Simulation summary

formula, space group, system, measured, method, volume [Å³ per atom]
tetragonal BeSi2B2, "P-4m2, #115", -, -, DFT-r2SCAN, 10.7
BaSrF4, P4/mmm, -, -, DFT-r2SCAN, 17.9
monoclinic C6Cl2F4, "C2/m, #12", -, -, r2SCAN+rVV10, 13.7
orthorhombic UTiTe3, "Cmcm, #63", -, -, DFT-PBE, 27.9
monoclinic LuHfNbO6, "Cc, #9", -, -, DFT-HSE06, 11.7
AlBP2O8, C2, -, -, DFT-r2SCAN, 11.7
trigonal ZnFeInO4, "P3m1, #156", -, -, r2SCAN+U+rVV10, 11.8
monoclinic V3B2O8, "C2/m, #12", -, -, DFT-PBE, 8.6
monoclinic MnScO3, "P21/c, #14", -, -, r2SCAN+U+rVV10, 10.4
hexagonal HgWSe2, "P-6m2, #187", -, -, r2SCAN+rVV10, 22.5
L10 TaIr, -, -, TaIr (Pmma): volume 15.47 Å³/atom (diffraction), DFT-PBE, 16.1
α-LiBi, -, non-spin-polarized, -, DFT-r2SCAN, 23.9
rock-salt LaS, "Fm-3m, #225", -, volume 25.08 Å³/atom (diffraction), DFT-PBE, 25.4
monoclinic PdPt2I6, "P21/c, #14", -, -, r2SCAN+rVV10, 33.0
monoclinic Li2Mn2Hg13O3, "P2/m, #10", -, -, DFT-r2SCAN, 20.9
Pu2Pt3Si5, Ibam, -, -, DFT-r2SCAN, 17.3
hexagonal MnCr2S4, "P63mc, #186", -, MnCr2S4 (Fd-3m): volume 18.45 Å³/atom (diffraction), DFT-HSE06, 18.3
tetragonal LaCoC, "P42/mmc, #131", -, -, DFT-PBEsol, 16.7
monoclinic NiVO4, "C2/c, #15", -, -, r2SCAN+U, 11.2
Nd2CrN3, Immm, -, -, DFT-PBE, 14.4
hexagonal NaSnP, "P63mc, #186", -, -, r2SCAN+rVV10, 25.1
rhombohedral PbPtF6, "R-3m, #166", -, -, DFT-HSE06, 14.0
Cs2Rb2NiO5, P-1, -, -, r2SCAN+U, 22.6
monoclinic TiSi2O6, "C2/c, #15", -, -, DFT-r2SCAN, 11.7
tetragonal CaEu2H4Br2, "I4/mmm, #139", -, -, DFT-r2SCAN, 18.4
CaPtSi, P213, -, -, DFT-r2SCAN, 21.3
orthorhombic LaSeS, "Immm, #71", -, -, DFT-r2SCAN, 27.9
tetragonal CoZnGe2, "P42/mnm, #136", -, -, DFT-r2SCAN, 15.6
monoclinic K2CaZrSe4, "P2/c, #13", -, -, r2SCAN+rVV10, 27.6
VO, R3m, -, VO (Fm-3m): volume 8.57 Å³/atom (diffraction), r2SCAN+U, 10.1
monoclinic ordered Cs0.5K0.5NbSe3, "Cm, #8", -, -, r2SCAN+rVV10, 28.8
tetragonal Cs2AlF5, "P4/mmm, #123", -, "Cs2AlF5 (Pmn21): volume 19.29 Å³/atom (295 K, diffraction)", DFT-PBEsol, 20.5